Crystal  Space group  experiment  Method  Mean atomic volume [Å³ per atom]
CeCrGe$_{3}$  #194  volume = 18.74 Å³/atom (295 K, diffraction)  r2SCAN meta-GGA  19.2
Ca$_{3}$Y$_{4}$O$_{9}$  #155  -  r2SCAN+rVV10  15.0
Cu$_{2}$ZnSiTeSe$_{3}$  #1  -  r2SCAN meta-GGA  22.4
skutterudite cobalt triarsenide  -  volume = 17.20 Å³/atom (diffraction)  r2SCAN+rVV10  17.0
BeZnSi$_{2}$P$_{4}$  #82  -  LAK  18.2
Sc$_{3}$Co$_{2}$  #148  -  r2SCAN meta-GGA  17.8
MgBe$_{2}$Te$_{3}$  #36  -  r2SCAN meta-GGA  26.0
ScAu$_{8}$  #139  -  r2SCAN meta-GGA  17.8
Ni$_{3}$Zn$_{22}$  #12  -  r2SCAN meta-GGA  13.6
NiVO4  C2/m  -  r2SCAN+U  11.1
Li$_{3}$Ni$_{4}$Cu  #53  -  r2SCAN meta-GGA  10.9
HfZr2C3  P-3m1  -  r2SCAN meta-GGA  12.9
Rb$_{6}$Na$_{2}$MnW$_{6}$O$_{24}$·12H$_{2}$O  #166  -  r2SCAN+U+rVV10  12.2
Cd$_{2}$ZnTe$_{2}$Se  #156  -  r2SCAN+rVV10  30.3
CuAlGeTe$_{4}$  #82  -  r2SCAN meta-GGA  29.7
huntite-type lanthanum iron borate  -  volume = 10.09 Å³/atom (diffraction)  r2SCAN+U  10.3